Within HSE06, half-Heusler ScNiSb (space group No. 216) (under 2.5 GPa pressure) is found to have a computed electronic band gap of 0.42 eV. When ScNiSb (F-43m) at ambient pressure is measured, the band gap is 0.38 eV (Arrhenius fit of resistivity).
InCl (space group Cmcm) was studied in PBE, where its computed electronic band gap equals 1.32 eV.
B2NAs (space group No. 115) (under 9 GPa pressure) was studied in revTPSS, where its computed electronic band gap equals 0.00 eV.
CaAlSiH (space group No. 156) (-1% equibiaxial strain in (0001)) was studied in GW (G0W0@PBE), where its computed electronic band gap equals 0.80 eV.
B1 MgSe was studied in PBE0@PBE, where its computed electronic band gap equals 3.39 eV. As measured, MgSe (zincblende, F-43m) has a band gap of 4.0 eV.
wurtzite BP (+1.6% equibiaxial strain in (11-20)) was studied in LDA, where its computed electronic band gap equals 1.01 eV. In experiments on unstrained BP (adamantine, F-43m), the band gap is 2.0 eV (300 K).
Within PBEsol, AgCuSn2 (space group P-3m1) is found to have a computed electronic band gap of 0.00 eV.
Within PBE+D3(BJ), KI (space group Fm-3m) is found to have a computed electronic band gap of 3.91 eV. As measured, KI (Fm-3m) has a band gap of 6.32 eV (from Wannier series limit, n=1 and 2 lines, optical exciton series).
Ba3Al3SiGe2H3 (space group No. 146) was studied in HSE06, where its computed electronic band gap equals 1.15 eV.
Cd3HgS4 (space group No. 215) was studied in PBEsol, where its computed electronic band gap equals 0.58 eV.
InAlN2 (space group R3m) (+0.5% biaxial strain in the (0001) plane) was studied in optB88-vdW, where its computed electronic band gap equals 0.93 eV. Measurements on Al0.5In0.5N (alloy, wurtzite, P63mc) find an optical gap of 2.56 eV (film, sputtered on sapphire, degenerate n-type 10^20-10^21 cm-3, Burstein-Moss shifted).
Sr2ZnN2 (space group No. 139) was studied in GW (G0W0@PBE), where its computed electronic band gap equals 1.68 eV.
fluorite-type BaF2 was studied in GW (G0W0@PBE), where its computed electronic band gap equals 9.64 eV. In experiments on BaF2 (Fm-3m), the band gap is 10.5 eV.
Within GW (G0W0@PBE), LiBeAs (space group No. 129) is found to have a computed electronic band gap of 1.81 eV.
Within PBE0@PBE, rutile GeO2 (space group P42/mnm) (+3% biaxial strain in the (100) plane) is found to have a computed electronic band gap of 3.58 eV. Measurements on unstrained GeO2 (rutile, P42/mnm) find a band gap of 4.6 eV (single crystal, spectroscopic ellipsometry).
Within WC, BeZnSe2 (space group No. 156) is found to have a computed electronic band gap of 2.17 eV.